| Compound | Symmetry | System | Theory | Remark | Result | experiment |
|---|---|---|---|---|---|---|
| Hf4N2Zn | No. 11 | V_Zn^× center, 28-atom host supercell, chemical potentials taken from the elemental phases | DFT (r2SCAN) | - | formation energy 1.6 eV | - |
| cubic perovskite potassium tantalum oxide | - | - | evGW@r²SCAN | - | calculated largest spacing between adjacent energy levels near the Fermi level 3.235 eV; calculated HOMO-LUMO gap 3.235 eV | band gap 3.6 eV (perovskite) |
| La3Pd | No. 63 | (1 1 0) surface plane, 11.0 Å thick | HSE12 | - | calculated energy gap 0.0 eV | - |
| ordered Mg0.8Zn0.2Se | No. 160 | - | DFT-LDA | - | me* 0.16 m0 | - |
| CoPdP | P4/nmm | (100) surface, 3.6 Å film | r²SCAN+rVV10 | doubtful | DOS near EF (about ±0.2 eV) 0.668 states/eV per atom | - |
| MnMoSc2 | No. 99 | (1 1 0) surface plane, 6.4 Å thick | DFT (PBEsol) | - | work function 3.6 eV | - |
| AlBaPdSr | No. 160 | (11-20) surface plane, 11.0 Å thick | hybrid DFT (HSE06) | - | work function 2.7 eV | - |
| CrMnTa4 | No. 38 | - | mBEEF | doubtful: it includes the strain energy of another functional's geometry | mixing energy relative to Cr5Mn and Ta5Mn in the Cmmm structure -35.62 meV/atom | - |
| NbMoSi | P-62m | (10-10) surface, 6.0 Å film | hybrid DFT (HSE06) | - | work function 4.4 eV | - |
| Ta2V3W | R-3m | neutral Ta-on-W antisite, 24-atom cell, from the pure elements | DFT (r2SCAN) | - | formation energy 0.7 eV | - |
| SrLaRu2Si2 | P4mm | neutral Ru-on-La antisite, 24-atom cell | r²SCAN+SOC | - | DOS near EF (about ±0.4 eV) 0.684 states/eV per atom | - |
| O2PdRh delafossite | - | - | DFT (r2SCAN) | - | unit-cell edge length a 3.036 Å; c lattice constant 18.09 Å; density 8.325 g/cm³; average nearest-neighbour interatomic distance 2.005 Å; smallest interatomic separation 1.998 Å | a = 3.021, c = 18.083 Å (powder X-ray diffraction) |
| LaPSb5Y5 | No. 8 | - | PET-OMat-S (machine-learned potential) | - | formation energy -1.2 eV atom⁻¹ | - |
| InMgScZn | No. 216 | (1 1 0) surface plane, 21.6 Å thick | hybrid DFT (HSE06) | doubtful | DOS near EF (about ±0.2 eV) 0.328 states/eV per atom | - |
| magnesium sulphate | No. 82 | (1 0 0) surface plane, 5.2 Å thick | MS-PBEl | - | conduction band minimum below the vacuum level 2.0 eV | - |
| cubic AuBiCa | - | (1 1 0) surface plane, 19.4 Å thick | DFT (r2SCAN) | - | calculated energy gap 0.0 eV | - |
| Cm3CdO4 | No. 221 | - | hybrid DFT (HSE06) | not the ground state | total magnetic moment per atom 2.7 μB/atom | - |
| calcium pyrotantalate | No. 227 | C_O center (next to 4 Ca), 1 in every 28 substituted | DFT (PBEsol) | - | calculated HOMO-LUMO gap 0.237 eV | - |
| Ni7Pt5 | No. 12 | (0 0 1) surface plane, 11.0 Å thick | hybrid DFT (HSE06) | doubtful: the cells may be in different spin or electronic states, so their differences needn't come from the stated change | work function 4.8 eV | - |
| Sr3Pd4Sn7 | P-1 | Ag substituting for Pd (5-fold site), 1 in 8 | hybrid DFT (HSE06) | doubtful: it includes the strain energy of another functional's geometry | energy of substitution 1.3 eV | - |
| BaMgS4Si | No. 11 | Rb_Ba center, 1 in every 4 substituted | hybrid DFT (HSE06) | doubtful: it includes the strain energy of another functional's geometry | energy of substitution 3.3 eV | - |
| HfNi2Si2Ti | No. 160 | V_Ni^× center (next to 3 Hf, 4 Si and 1 Ti), periodic cell with 24 atoms | DFT (r2SCAN) | - | average nearest-neighbor outward relaxation at the defect site -0.066 Å; largest host-atom relaxation distance 0.245 Å | - |
| HfTe4 | No. 124 | (1 1 0) surface plane, 18.4 Å thick | vdW-DF-cx | - | calculated energy gap 0.0 eV | - |
| Li2VGeO5 | P4/nmm | - | DFT (PBEsol) | - | largest on-site spin moment 0.734 μB | - |